Computed values

Dy2RhGa3 [Cm, no. 8]; a learned potential, at 300 K with vibrations, on a structure that the potential relaxed and DFT didn't; MLIP atomic volume at 300 K with phonon contributions: 19.62 Å³ per atom
cubic ZrC; a learned potential, at 300 K with vibrations, on a structure that the potential relaxed and DFT didn't; MLIP atomic volume at 300 K with phonon contributions: 12.94 Å³ per atom [lab value: volume 12.98 Å³/atom (298 K, diffraction)]
CuBS2 [I-42d, no. 122]; a learned potential, at 300 K with vibrations, on a structure that the potential relaxed and DFT didn't; MLIP atomic volume at 300 K with phonon contributions: 14.20 Å³ per atom
DyCoB4 [Pbam, no. 55]; a learned potential, at 300 K with vibrations, on a structure that the potential relaxed and DFT didn't; MLIP atomic volume at 300 K with phonon contributions: 9.50 Å³ per atom